Within DFT (LDA), manganese gallium silicide (Mn2Ga2Si) (P-3m1, trigonal) is found to have a V/N of 13.3 Å³ per atom.
Within HSEsol, intermetallic Fe3Sn (P6_3/mmc, hexagonal) is found to have a N(E) within ~0.2 eV of EF of 0.317 states/eV per atom, an electron spin polarization in an energy window around EF of -22.59 % and a maximum spin magnetic moment on a single atom of 3.011 μ_B. In experiments on Fe3Sn (P63/mmc), the ordered moment is 2.2 μB (for Fe, saturation magnetisation).
Within MS-PBEl, FeCo5Ge2 (I4/mmm) is found to have a N(E) within ~0.2 eV of EF of 0.690 states/eV per atom, an electron spin polarization in an energy window around EF of -41.22 % and a maximum spin magnetic moment on a single atom of 3.013 μ_B.
rubidium lithium zirconium sulfide (Rb2Li2ZrS4) (C222, orthorhombic) (ordering with C222 symmetry, 50% of pairs unlike) was studied in mBEEF, where its computed band-gap energy equals 3.46 eV.
Hf5CrN6 (C2/m) was studied in DFT-HSE06 (remark: not the ground state), where its N(E) within ~0.4 eV of EF equals 0.222 states/eV per atom, its electron spin polarization in an energy window around EF equals -6.03 % and its maximum spin magnetic moment on a single atom equals 2.510 μ_B.
Sr4TeSe3 (I4/mmm) was studied in DFT (LDA) (remark: doubtful: it includes the strain energy of another functional's geometry), where its E_f equals -2.10 eV per atom.
Within rev-vdW-DF2, Ar (R-3m) is found to have a computed band-gap energy of 8.46 eV. In experiments on Ar (solid), the band gap is 14.2 eV (ionization to conduction band bottom).
intermetallic Pt8Zr (I4/mmm, tetragonal) was studied in PET-MAD-S 1.6 (machine-learned potential), where its E_f equals -0.54 eV per atom.
Within WC, intermetallic MnNbZn6 (P4/mmm, tetragonal) is found to have a computed band-gap energy of 0.00 eV.
Within DFT-PBEsol, InGaAsSb (P4/mmm, tetragonal) (pressure: 1.5 GPa) is found to have a V/N of 22.7 Å³ per atom.
Within DFT-HSE06, intermetallic TaRhNi4 (F-43m, cubic) is found to have a lowest zone-centre optic mode frequency (negative when imaginary) of 128.5 cm⁻¹.
Within optPBE-vdW, titanium cobalt nickel silicide (Ti2CoNiSi4) (Pm, monoclinic) is found to have a N(E) within ~0.2 eV of EF of 0.427 states/eV per atom.
Within PBEsol+SOC, intermetallic PrNi5 (P6/mmm, hexagonal) ((0001)-plane biaxial strain: +2.4%) is found to have a maximum absolute site-resolved orbital moment m_orb of 1.424 μ_B.
Within MEAM (force field), MnCo3Ni12 (P4/mmm) is found to have a compression modulus of 191 GPa.
HgMg4Se2Te3 (R3m, rhombohedral) was studied in MACE-MPA-0+D3(BJ) (machine-learned potential), where its G_VRH equals 12.90 GPa, its VRH Young's modulus equals 35.30 GPa, its stiffness matrix element C11 equals 67.39 GPa, its stiffness matrix element C12 equals 36.46 GPa, its stiffness matrix element C13 equals 30.77 GPa and its stiffness matrix element C33 equals 71.97 GPa.
Within r²SCAN+D3(BJ)-ATM, ZrTe (P-6m2) is found to have a V/N of 23.9 Å³ per atom. Measurements on it find a volume of 23.63 Å³/atom (diffraction).
SnSi4CGe4 (I-4m2, tetragonal) (sheared by +4.5% between the [110] and [001] axes) was studied in DFT-r2SCAN, where its N(E) within ~0.2 eV of EF equals 0.133 states/eV per atom, its strain energy per atom equals 8.474 meV/atom and its stress in shear equals 3.027 GPa.
Within DFT-r2SCAN, sodium potassium iodide (Na4KI5) (R-3m, rhombohedral) is found to have a computed band-gap energy of 4.42 eV.
Within DFT-r2SCAN, hafnium zirconium platinum germanide (HfZr2Pt4Ge4) (Immm, orthorhombic) (remark: doubtful: the average over energy may be far from the value at the Fermi level itself, and can even change the other way) is found to have a N(E) within ~0.4 eV of EF of 0.309 states/eV per atom.
nickel germanide (Ni2Ge) (P4/nmm, tetragonal) ((001)-plane biaxial strain: -2%) was studied in DFT-r2SCAN, where its V/N equals 11.8 Å³ per atom.
Within PET-OMat-S+D3(BJ) (machine-learned potential), C7H6Cl4N2O2 (Cc, monoclinic) (pressure: 2 GPa) is found to have a V/N of 11.8 Å³ per atom. Experimentally, C7H6Cl4N2O2 (Cc) at ambient pressure has a volume of 13.28 Å³/atom (295 K, diffraction).
magnesium cadmium mercury telluride (Mg2CdHg2Te5) (C2, monoclinic) was studied in CAM-B3LYP, where its computed band-gap energy equals 3.92 eV.
Within PET-OMat-S (machine-learned potential), intermetallic Co3Pd5 (P4/mmm, tetragonal) ((001)-plane biaxial strain: +1.5%) is found to have a V/N of 14.0 Å³ per atom.
ICl3 (P-1, triclinic) was studied in rev-vdW-DF2, where its hole eff. mass (directional harmonic avg.) equals 2.078 m_e.